In experiments on GeSe (orthorhombic (GeS-type, Pnma)), the ionisation energy is 5.47 eV (photoemission).
Task: estimate the PW91 result for a 2D slab of orthorhombic GeSe (4L).
Answer: ionization potential 4.62 eV